Simulation summary

DFT-HSE06 run on Hf2W3Mn (R-3m, No. 166) (remark: without LO-TO splitting) finished: highest Γ-point phonon frequency = 286 cm-1
DFT-r2SCAN run on Ni2Ga2Al (P-3m1, No. 164), under biaxial strain of -1% in the (0001) plane finished: relative change in the (0001) interplanar spacing = 0.407 %
revTPSS run on BaSi2 (P6/mmm, No. 191), uniaxial strain ∥ [11-20]: +0.5% finished: volume = 24.4 Å³/atom; vs experimental value: unstrained BaSi2 (P6/mmm): volume = 26.87 Å³/atom (diffraction)
DFT-r2SCAN run on HgSn3Te3Se (Amm2), on the lattice of PbSn3Te3Se finished: mean NN distance = 2.939 angstrom, ⟨d_NN⟩ (Hg site, 6-fold coordination) = 3.247 angstrom
r2SCAN+D3(BJ) run on NiCuC4N4 (Cmcm, No. 63) finished: cell parameter a = 9.809 angstrom, unit-cell edge length b = 9.859 angstrom, ρ = 2.573 g/cm^3, mean NN distance = 1.300 angstrom, mean interatomic distance between copper and its 4 nearest neighbouring atoms = 1.929 angstrom
DFT-r2SCAN run on Rh3Al2In (P4/mmm, No. 123) finished: ρ_ph(300 K) in the ab plane = 6.208 μΩ cm, c-axis resistivity due to electron-phonon scattering at 300 K = 6.133 μΩ cm, λ_e-ph = 0.194, mean free path of electrons at 300 K = 36.17 nm
DFT-HSE06 run on SnS (Cmc2_1, No. 36), under biaxial strain of -1.5% in the (001) plane finished: calculated band gap = 1.46 eV; vs experimental value: unstrained SnS (orthorhombic layered, Pnma): band gap = 1.15 eV (80 K, optical absorption)
DFT-HSE06 run on rock-salt SrTe finished: calculated band gap = 2.48 eV; vs experimental value: smallest direct gap = 3.6 eV (optical spectroscopy)